wurtzite-stannite Cu2CdGeSe4, substitutional Br impurity at the Se site (site 3 of 3), site fraction 1/16 by hybrid DFT (HSE06) => computed largest gap near E_F 0.293 eV, computed HOMO-LUMO energy gap ΔE_HL 0.288 eV, total spin moment m_s of the cell 1 Bohr magnetons, largest local magnetic moment (spin contribution) 0.205 Bohr magnetons; vs measured: undoped Cu2CdGeSe4 (Pmn21): band gap = 1.27 eV (powder, external quantum efficiency edge)